DFT results

At the PET-OMAD-S (machine-learned potential) level, rhombohedral CsSr4 [R-3m] shows a volume of 57.5 Å³ per atom. According to MACE-MPA-0 (machine-learned potential), hcp Cu has a volume of 12.0 Å³ per atom. Experiment gives Cu (Fm-3m) a volume of 11.81 Å³/atom (diffraction). According to r2SCAN, trigonal B3AlN3As [P3m1] has a computed band gap of 0.00 eV. At the PBEsol level, InGa2AlO6 [Cm] (+1.6% biaxial strain in the (001) plane) shows an energy relative to the unstrained cell of 5.056 meV/atom and a mean in-plane stress, positive in tension of 4.761 GPa. According to PBEsol, monoclinic YTaO4 [C2/m] (cell parameters taken from ScTaO4) has a mean distance to the nearest neighbour of 1.925 Å and a mean distance from the Y site to its 6 nearest neighbours of 2.173 Å. At the PET-OMat-S (machine-learned potential) level, hexagonal MnPtGa [P6_3/mmc] (under uniaxial strain of -0.5% in the [1-100] direction) shows a volume of 15.1 Å³ per atom. Experimentally, unstrained MnPtGa (P63/mmc) has a volume of 15.08 Å³/atom (diffraction). According to r2SCAN+D3(BJ), orthorhombic Al3B3N5P [Amm2] has a density of states within about 0.4 eV of the Fermi level of 0.088 states/eV per atom. At the PET-OMAD-S (machine-learned potential) level, rhombohedral Zr2HfNb2N5 [R3m] shows a formation energy of -1.65 eV per atom.